When GaCl₃ [R3̄] is calculated with r2SCAN+rVV10, the average volume per atom is 22.8 A^3/atom. Experiment gives GaCl3 (C2/m) a volume of 29.31 Å³/atom (diffraction).
We ran r2SCAN+U on NiZnPb₂O₆ [R3] (remark: the crystal is unstable) and found that its ΔE for O₂ release is -0.45 eV per molecule.
When Ni₃Ti₂Sb₃(010) surface [Imm2] (treated as non-magnetic) is calculated with DFT (r2SCAN), the γ_surf is 1.27 J m⁻².
When MgMo3S4 [P1] is calculated with r2SCAN+rVV10, the shear elastic modulus is 48 GPa and the elastic modulus is 121 GPa.
When Bi₂O₃(111) surface [Fd3̄m] is calculated with r2SCAN+rVV10, the IP is 6.02 eV.
When the (114) surface of Mg8TiHg7 [Pmm2] is calculated with DFT (r2SCAN) (remark: on the second side of (114), next to Ti), the dissociative adsorption barrier of gas-phase H₂ (r2SCAN) is 0.01 eV, the dissociation barrier of adsorbed H₂ (r2SCAN) is 0.38 eV and the ETS for H₂ dissociation in r2SCAN is 0.01 eV.
We ran hybrid DFT (HSE06) on V₇La₂₄BO₄₈ [Pm] and found that its average volume per atom is 15.8 A^3/atom.
When Ti₃KN₄ [P6₃/mmc] is calculated with DFT (r2SCAN), the theoretical density is 4.45 g/cm³, the cohesive energy (E_coh) is 5.79 eV per atom and the D(EF) is 0.30 per eV per atom.
When ZnTb₁₈Pb₈I₁₈ [P3̄m1] is calculated with r2SCAN+rVV10 (remark: 4f moments left out), the maximum local magnetic moment is 0.26 μ_B and the magnetic polarization J is 0.01 T.
When Ba5Bi2O9Cl2 [P63/mmc] is calculated with DFT (r2SCAN), the magnetic moment is 0.00 μB/atom.
We ran DFT (r2SCAN) on Sc₉Rb₂Te₁₂ [P3̄1m] and found that its ΔHf is -1.42 eV per atom.
When ThAl₂SrO₆ [P4/nbm] is calculated with DFT (r2SCAN), the clamped-ion permittivity ε∞ computed with the r2SCAN functional is 4.05.
When Mn₁₃As₁₂O₃₈H₁₄ [P1̄] is calculated with r2SCAN+U+rVV10 (remark: the magnetic order is undecided), the magnetic moment is 0.06 μB/atom.
We ran r2SCAN+U on NiLiSi₂O₆ pyroxene [P2₁/c] and found that its magnetic moment is 0.10 μB/atom.
When Cu₃AgCl₄ [I4̄2m] is calculated with DFT (r2SCAN), the average volume per atom is 20.9 A^3/atom.
When Fe₂Sr₂BaN₄ [Pnnm] is calculated with DFT (r2SCAN), the maximum local magnetic moment is 1.74 μ_B, the magnetic polarization J is 0.00 T and the energy of the lowest non-ferromagnetic order relative to the ferromagnetic state is -292.9 meV per magnetic atom.